Computed values

r²SCAN gives Zr2Pd5Zn5 (Cm, #8) a volume of 16.1 Å³/atom. Stillinger-Weber (force field) gives CdHg2ZnS4 (Cm, #8) a volume of 23.6 Å³/atom. GGA-PBE gives TaWSi2C4 (P3m1, #156) ((0001) plane strained biaxially by -0.8%) a volume of 11.9 Å³/atom. r²SCAN predicts that PbCdS2 (P3m1, #156) has a volume of 29.9 Å³/atom. In the lab, unstrained InBi (P4/nmm) shows a volume of 29.88 Å³/atom (diffraction). GGA-PBEsol predicts that InBi (Pmmn, #59) ((001) plane strained biaxially by -1%) has a volume of 28.7 Å³/atom. Experiment gives MnCo2Si (Fm-3m) a volume of 11.09 Å³/atom (diffraction). GGA-PBEsol gives full-Heusler MnCo2Si a volume of 10.8 Å³/atom. GGA-PBE predicts that Ru2Cu3Al3 (P-6m2, #187) has a volume of 14.6 Å³/atom. Experiment gives unstrained Ti2N (I41/amd) a volume of 12.58 Å³/atom (diffraction). GFN1-xTB (tight binding) predicts that delta′-Ti2N (I41/amd) (-3% biaxial strain in the (001) plane) has a volume of 12.0 Å³/atom. optB88-vdW predicts that Hf3ZrO8 (Cmmm, #65) (under an applied pressure of 5 GPa) has a volume of 10.6 Å³/atom. GGA-PBEsol predicts that Ge2SnTiO6 (P4mm, #99) has a volume of 12.8 Å³/atom. GGA-PBEsol predicts that TiWSi4 (F222, #22) ((001) plane strained biaxially by -0.8%) has a volume of 13.4 Å³/atom. revTPSS gives SiSn (Cm, #8) ((001) plane strained biaxially by +3%) a volume of 21.3 Å³/atom. GGA-PBE gives NbWCN (Pmma, #51) ((001) plane strained biaxially by -1.5%) a volume of 10.3 Å³/atom. PET-OMat-S (machine-learned potential) predicts that Pd3Au3Sn2 (Pmm2, #25) ((001) plane strained biaxially by -2.4%) has a volume of 17.7 Å³/atom. LDA predicts that TaSbSe5 (Cmmm, #65) (under an applied pressure of 20 GPa) has a volume of 24.2 Å³/atom. GGA-PBE predicts that YFe3 (R-3m) (-1.6% biaxial strain in the (0001) plane) has a volume of 14.8 Å³/atom. rigid-ion Morse (force field) gives MgCoO2 (R-3m, #166) a volume of 9.5 Å³/atom. PET-OMat-S (machine-learned potential) predicts that ZrGeSi (C2/c, #15) (uniaxial strain ∥ [001]: -3.6%) has a volume of 17.3 Å³/atom. PET-OMat-S (machine-learned potential) gives YGaAl2N4 (P3m1, #156) a volume of 12.7 Å³/atom. PET-OMAD-S (machine-learned potential) predicts that MoCoSi (Amm2, #38) (uniaxial strain ∥ [001]: +1.5%) has a volume of 12.1 Å³/atom. GGA-PBEsol predicts that full-Heusler Li2NaSb (Fm-3m) has a volume of 19.5 Å³/atom. PET-MAD-S 1.6 (machine-learned potential) predicts that La2VMoN4 (P-6m2, #187) has a volume of 12.5 Å³/atom. Measurements on unstrained NbCoSn (F-43m) find a volume of 17.53 Å³/atom (diffraction). GGA-PBE predicts that NbCoSn (F-43m) (+0.75% biaxial strain in the (001) plane) has a volume of 17.9 Å³/atom. r²SCAN predicts that YSc3AlN5 (Cm, #8) has a volume of 11.6 Å³/atom. MACE-MPA-0 (machine-learned potential) gives SnGe2Te3 (Cm, #8) a volume of 30.4 Å³/atom. rigid-ion Morse (force field) gives GeSi3O8 (P-4, #81) (uniaxial strain ∥ [100]: +2%) a volume of 18.0 Å³/atom. GFN1-xTB (tight binding) predicts that Ga3AlN4 (Pm, #6) (uniaxial strain ∥ [010]: +2.4%) has a volume of 13.0 Å³/atom. GGA-PBE predicts that CoAg2Al (P3m1) (no spin) has a volume of 15.2 Å³/atom. GGA-PBEsol gives TiCo2Ni (P4/mmm) (-1.6% biaxial strain in the (100) plane) a volume of 11.0 Å³/atom. rigid-ion Morse (force field) predicts that SnSiO4 (I41md) (-0.5% uniaxial strain along [001]) has a volume of 10.2 Å³/atom. In the lab, NaNbO3 (Pm-3m) shows a volume of 12.24 Å³/atom (diffraction). LDA predicts that cubic NaNbO3 has a volume of 11.8 Å³/atom. GGA-PBE gives Mn2FeNi (P2/m) (+0.8% biaxial strain in the (001) plane) (remark: doubtful) a volume of 11.5 Å³/atom.